{"formula": "KNbO3", "sg": "Pm-3m", "case": "-2.25% biaxial strain in the (110) plane", "xc": "PBE", "mass per unit volume [g cm⁻³]": 4.726, "avg. NN distance rNN [angstrom]": 2.146, "shortest bond length from Nb to its first coordination sphere [angstrom]": 1.967, "longest Nb bond length in the first coordination shell [angstrom]": 2.005, "relative change in the (110) interplanar spacing [%]": 1.506, "lab value": "unstrained KNbO3 (cubic perovskite, Pm-3m): density = 4.634 g/cm³ (calculated from crystal structure)"}
{"formula": "ordered In0.5Ga1.5O3", "sg": "No. 8", "case": "at a pressure of 12 GPa", "xc": "PBEsol", "mean atomic volume [Å³ per atom]": 10.2}
{"formula": "CaSiO3", "sg": "No. 221", "case": "keeping the PbSiO3 lattice", "xc": "PBEsol", "bulk elastic modulus [GPa]": 141, "lab value": "unstrained CaSiO3 (cubic perovskite, Pm-3m): bulk modulus = 236 GPa (300 K, isothermal, third-order Birch-Murnaghan fit, P-V equation of state)"}
{"formula": "LuAuGe", "sg": "No. 186", "case": "under uniaxial strain of +1% in the [0001] direction", "xc": "PBE", "strain energy per atom [meV atom⁻¹]": 0.636, "uniaxial tensile stress (negative in compression) [GPa]": 1.053}
{"formula": "B2 TaRu", "xc": "MS2", "E_form [eV per atom]": -0.28}
{"formula": "Ti2Nb2VN5", "sg": "No. 160", "case": "under biaxial strain of +1% in the (0001) plane", "xc": "LDA", "near-Fermi-level density of states (DOS, window half-width ≈ 0.2 eV) [states/eV per atom]": 0.487, "strain energy per atom [meV atom⁻¹]": 3.054, "⟨σ∥⟩ (tension positive) [GPa]": 5.127}
{"formula": "LaNbO4", "sg": "P-4m2", "case": "at 6 GPa", "xc": "PBEsol", "mean atomic volume [Å³ per atom]": 11.9, "lab value": "LaNbO4 (C2/c) at ambient pressure: volume = 13.95 Å³/atom (diffraction)"}
{"formula": "Au5Ga", "sg": "No. 155", "xc": "PBE", "E_form [eV per atom]": -0.07}
{"formula": "BeGeP2", "sg": "No. 122", "case": "+3% [001] uniaxial strain, lateral dimensions fixed", "xc": "PET-OMat-S (machine-learned potential)", "remark": "without LO-TO splitting", "highest optical phonon frequency at Γ [cm^-1]": 572}
{"formula": "LiMg2Zn", "sg": "Fm-3m", "xc": "PBE", "mass per unit volume [g cm⁻³]": 2.763, "avg. NN distance rNN [angstrom]": 2.868, "lattice parameter a [angstrom]": 6.624, "average nearest-neighbor distance at the 8-coordinate Zn site [angstrom]": 2.868}
{"formula": "Zr6AlSiC4", "sg": "No. 187", "xc": "PET-MAD-S 1.6 (machine-learned potential)", "mean atomic volume [Å³ per atom]": 15.7}
{"formula": "SnMoS4", "sg": "No. 156", "case": "at a pressure of 8 GPa", "xc": "LDA", "near-Fermi-level density of states (DOS, window half-width ≈ 0.2 eV) [states/eV per atom]": 0.182}
{"formula": "rock-salt HfC", "sg": "Fm-3m", "xc": "PW91", "near-Fermi-level density of states (DOS, window half-width ≈ 0.2 eV) [states/eV per atom]": 0.140, "polarization-averaged intraband plasma energy [eV]": 3.534, "direction-averaged ρλ [10⁻¹⁶ Ω m²]": 27.43}
{"formula": "Co15Al4", "sg": "No. 123", "xc": "WC", "remark": "doubtful: it includes the strain energy of another functional's geometry", "E_form [eV per atom]": -0.04}
{"formula": "CsF", "sg": "No. 225", "case": "keeping the TlF lattice", "xc": "HSE06", "calculated minimum direct energy gap [eV]": 6.889}
{"formula": "Pb2CGe", "sg": "No. 160", "case": "+3.6% [0001]/[1-100] shear strain", "xc": "PBEsol", "calculated band gap Eg [eV]": 0.00}
{"formula": "SrHfO3", "sg": "No. 194", "xc": "HSE06", "calculated minimum direct energy gap [eV]": 5.277, "lab value": "SrHfO3 (Pnma): band gap = 6.1 eV (film, spectroscopic ellipsometry)"}
{"formula": "K2Zn3N2Te", "sg": "P6/mmm", "xc": "BLYP", "calculated minimum direct energy gap [eV]": 0.606}
{"formula": "ordered Mg0.25Zn0.75O", "sg": "No. 38", "case": "under uniaxial strain of -2.4% in the [010] direction", "xc": "rigid-ion Morse (force field)", "mean atomic volume [Å³ per atom]": 11.7}
{"formula": "PtFe", "sg": "No. 166", "case": "under biaxial strain of -1% in the (0001) plane", "xc": "PBEsol", "remark": "not the ground state", "relative change in the (0001) interplanar spacing [%]": 0.560}
{"formula": "PtRuGeSi", "sg": "No. 26", "xc": "r2SCAN", "remark": "doubtful", "near-Fermi-level density of states (DOS, window half-width ≈ 0.2 eV) [states/eV per atom]": 0.077}
{"formula": "WMoTe4", "sg": "P-6m2", "case": "-1.5% biaxial strain in the (0001) plane", "xc": "LDA", "mean atomic volume [Å³ per atom]": 23.6}
{"formula": "Li2NbAsO6", "sg": "No. 146", "case": "under uniaxial strain of +1.5% in the [0001] direction", "xc": "PBEsol", "strain energy per atom [meV atom⁻¹]": 0.569, "uniaxial tensile stress (negative in compression) [GPa]": 1.680}
{"formula": "AlNbO4", "sg": "Pbcn", "case": "+2.4% biaxial strain in the (001) plane", "xc": "PBEsol", "mean atomic volume [Å³ per atom]": 10.3}
{"formula": "CdZnIn4O8", "sg": "No. 216", "xc": "MACE-MPA-0+D3(BJ) (machine-learned potential)", "bulk elastic modulus [GPa]": 137}
{"formula": "KCr4Sb12", "sg": "No. 204", "xc": "PBE", "lattice parameter a [angstrom]": 9.577}
{"formula": "Pb3PSb", "sg": "No. 25", "xc": "r2SCAN", "near-Fermi-level density of states (DOS, window half-width ≈ 0.2 eV) [states/eV per atom]": 0.283}
{"formula": "Al3P2As", "sg": "No. 44", "xc": "PBE", "lattice parameter a [angstrom]": 3.948, "length of lattice vector b [angstrom]": 11.85, "length of lattice vector c [angstrom]": 5.584, "mass per unit volume [g cm⁻³]": 2.770, "avg. NN distance rNN [angstrom]": 2.400}
{"formula": "Ti2Sn3O10", "sg": "P42/mnm", "xc": "rigid-ion Morse (force field)", "Hill-averaged shear modulus GH [GPa]": 122.7, "aggregate Young's modulus Y (VRH) [GPa]": 310.1, "configurational energy (Cmm2 ordering taken as zero) [meV atom⁻¹]": -2.071, "Hill-averaged Poisson ratio": 0.264, "longitudinal sound speed in the polycrystalline material [km s⁻¹]": 8.005, "transverse elastic wave velocity in the polycrystal [km s⁻¹]": 4.533}
{"formula": "Nb6InSn", "sg": "No. 200", "xc": "PBEsol", "E_form [eV per atom]": -0.12}
{"formula": "TiSiO4", "sg": "Cmmm", "xc": "MACE-MPA-0+D3(BJ) (machine-learned potential)", "lowest optical phonon frequency at Γ (imaginary shown as negative) [cm^-1]": 179.7}
{"formula": "Ge3BrI5", "sg": "No. 156", "xc": "rVV10", "bulk elastic modulus [GPa]": 20}